Simulation summary

crystal & symmetry & case & method & calculated lowest direct band-gap energy E$_{dir}$ [eV] & measured \\
\hline
ordered Ba$_{0.5}$Sr$_{0.5}$HfO$_3$ & #123 & - & GLLB-SC & 6.896 & - \\
Cd$_5$HgS$_5$Se & #156 & under an applied pressure of 0.5 GPa & PBEsol0 & 1.912 & - \\
Cs2LiLuCl6 & Fm-3m & - & PBE & 5.387 & - \\
rock-salt MgS & - & sheared by +3.6% between the [001] and [110] axes & optB88-vdW & 3.612 & - \\
ordered Ga$_{0.5}$Al$_{0.5}$Sb & #156 & -4.5% biaxial strain parallel to (11$\bar{2}$0) & PBE0 & 0.930 & - \\
MoO$_2$ & - & two-dimensional crystal & r²SCAN & 1.981 & - \\
Ge$_3$N$_4$ & #220 & under uniaxial strain of +1.2% in the [110] direction & PBEsol & 1.823 & - \\
Li3GaAs2Mo2O14 & P-1 & - & r²SCAN0 & 5.424 & - \\
ordered Mg$_{0.5}$Zn$_{0.5}$O & #8 & - & HSE06 & 3.553 & Mg0.5Zn0.5O (alloy, P63mc): band gap = 4.5 eV (film) \\
ordered W$_{0.25}$Mo$_{0.75}$SSe & #156 & under uniaxial strain of +3% in the [11$\bar{2}$0] direction & HSE06@PBE & 1.471 & - \\
rutile ZnF$_2$ & - & - & HSE06@PBE & 6.099 & band gap = 7.0 eV \\
TlCl & #225 & - & HSE03 & 3.134 & TlCl (CsCl structure, Pm-3m): smallest direct gap = 3.41 eV (4.2 K, X6+ to X6-) \\